1. rutile-type CaBr2(001) surface in P42/mnm, tetragonal, film thickness 8.8 Å: HSE06 computed band gap 5.3 eV
2. ordered AlSb0.75P0.25 in P-43m, cubic: GGA-PBEsol computed band gap 0.8 eV
3. AuAg3, slab cut parallel to the (111) plane, film thickness ~10 Å: GGA-PBE computed band gap 0.0 eV
4. Al5GaSe6, 2D sheet: HSE03 computed band gap 2.6 eV
5. ordered Cd0.5Zn0.5Se(11-20) surface in P3m1, trigonal, film thickness 6.2 Å: HSE06@PBE computed band gap 2.8 eV; vs measured: bulk Cd0.5Zn0.5Se (alloy, F-43m): band gap = 2.1 eV (experimental value quoted from Adachi's 2009 compilation)
6. AlBN2 in Cm: GW (G0W0@PBE) computed band gap 6.3 eV
7. zinc-blende CdTe in F-43m, (110) surface, 9.3 Å film: revPBE computed band gap 1.4 eV; vs measured: bulk CdTe (cubic, F-43m): band gap = 1.45 eV
8. BiSb3S2Te4(010) surface in Cm, monoclinic, film thickness 4.2 Å: HSE03 computed band gap 1.5 eV